Computed values

CoPd₃S (space group No. 167)
functional: DFT-PBEsol
enthalpy of formation: -0.15 eV/atom

Ge2ON2 (space group Pnma)
functional: DFT-r2SCAN
enthalpy of formation: -0.14 eV/atom

LaCo₂As₃ (space group No. 2)
functional: r2SCAN+rVV10
enthalpy of formation: -0.69 eV/atom

WAlSi₂ (space group No. 136)
functional: DFT-r2SCAN
enthalpy of formation: 0.11 eV/atom

Au₂InSn₂Si₃ (space group No. 194)
functional: DFT-r2SCAN
enthalpy of formation: 0.18 eV/atom

BaCrMoTe₄ (space group No. 2)
functional: DFT-r2SCAN
enthalpy of formation: -0.77 eV/atom

GaNbO2 (space group P21/m)
functional: DFT-r2SCAN
enthalpy of formation: -1.89 eV/atom

Bi₂CuCoO₆ (space group No. 12)
functional: r2SCAN+U+rVV10
enthalpy of formation: -1.16 eV/atom

Sr2Fe2Rh3B4 (space group Fmmm)
functional: DFT-r2SCAN
enthalpy of formation: -0.34 eV/atom

SiSe₂ (space group No. 137)
functional: r2SCAN+rVV10
enthalpy of formation: -0.45 eV/atom
measured: SiSe2 (Ibam): formation enthalpy -180 kJ/mol, or -0.61 eV/atom (298 K, thermochemical tables)

InVO4 (space group Pbcn)
functional: DFT-r2SCAN
enthalpy of formation: -2.23 eV/atom

FeSnO(BO₃) (space group No. 62)
functional: r2SCAN+U+rVV10
enthalpy of formation: -1.98 eV/atom